- Ba3Sc2ZrSO8 [C2/m]: HSE06 hybrid DFT formation energy -2.9 eV atom⁻¹
- AuAg4Sn [C2/m]: GGA-PBEsol softest optical mode frequency at q = 0 (negative if unstable) 58.55 cm-1
- KHI2 [C2/c]: r2SCAN meta-GGA formation energy -0.9 eV atom⁻¹
- Al2SeSI2 [P-1]: rVV10 (remark: doubtful: it relaxed to a cell whose proportions differ from the given one's by over 8%) B0 17 GPa
- Li5InF8 [I-4m2]: GGA-PBEsol θD from elastic constants 472.3 K
- TiSi3C4 [P-4m2]: r2SCAN meta-GGA (remark: without LO-TO splitting) top zone-centre optical mode 874 cm-1
- ordered AlP0.6As0.4 [R3m], (0001) in-plane biaxial strain of -1.2%: GGA-PBEsol (remark: without LO-TO splitting) top zone-centre optical mode 465 cm-1
- beta-Al2TiO5 [Cmcm], ε_[001] = -2%, uniaxial: GGA-PBEsol static relative permittivity 13
- MgZn4O5 [I4/mmm], +1.5% biaxial strain in the (100) plane, other dimensions held: r2SCAN meta-GGA (remark: doubtful: two programs disagree under PBEsol) computed band gap Eg 1.7 eV; vs expt.: Mg0.2Zn0.8O (wurtzite, P63mc): band gap 3.58 eV (film, 300 K, UV-Vis transmittance and reflectance)
- BaAg2AlSn [Imm2]: r2SCAN meta-GGA density of states N(E) averaged over approximately EF ± 0.2 eV 0.371 states/eV per atom, directionally averaged bare plasma frequency 4.322 eV, mean ρ0 × λ over crystal directions 21.90 10⁻¹⁶ Ω m²
- SrSnS2 [R-3m]: GGA-PBEsol formation energy -1.3 eV atom⁻¹
- AgCoP [P4/nmm]: PBEsol+SOC density of states N(E) averaged over approximately EF ± 0.2 eV 0.781 states/eV per atom, maximum site-projected spin moment 0.426 Bohr magnetons, largest orbital moment magnitude on any atom 0.002 Bohr magnetons